DFT results

## ZrO2 (zirconia) (space group P4_2/nmc), +1.5% biaxial strain in the (110) plane, other dimensions held
DFT-PBE results
energy difference ΔE with respect to the unstrained lattice: 5.447 meV atom⁻¹
direction-averaged in-plane stress σip (positive for tension): 5.325 GPa

## ordered W0.75Mo0.25Se0.5Te1.5 (space group Pm)
DFT (r2SCAN) results
remark: doubtful: it includes the strain energy of another functional's geometry
enthalpy of formation: -0.3 eV per atom

## ordered Cd0.2Zn0.8S0.8Te0.1Se0.1 (space group Pm), -0.75% uniaxial strain along [100]
DFT-PBEsol results
unit-cell edge length a: 6.724 Å
cell parameter along the b axis: 3.936 Å
lattice parameter c: 16.30 Å
mass density: 4.705 g/cm3
mean nearest-neighbour distance: 2.355 Å
minimum first-shell distance around S: 2.296 Å

## Co2Au (space group P6_3/mmc), at 6 GPa
DFT-PBEsol results
near-Fermi-level density of states (DOS, window half-width ≈ 0.2 eV): 1.529 states/eV per atom
electron spin polarization in an energy window around EF: -78.74 %
max. atomic spin moment ms: 1.781 Bohr magnetons

## Ba2TiPbO6 (space group P4/mmm)
DFT-PBE results
enthalpy of formation: -2.3 eV per atom

## AlTaS4 (space group Cmmm), +1% uniaxial strain along [100]
DFT-PBEsol results
distance from S to its farthest first-shell neighbor: 2.533 Å
mean transverse strain ε_trans: -0.139 %

## WMo3N4 (space group P-3m1), +4.5% biaxial strain in the (0001) plane, other dimensions held
optB88-vdW results
theoretical bandgap: 0.0 eV

## wurtzite MgO (space group P63mc)
rigid-ion Morse (force field) results
bulk modulus B: 115 GPa
measured: MgO (rocksalt, Fm-3m): bulk modulus 161.6 GPa (single crystal, ultrasonic resonance)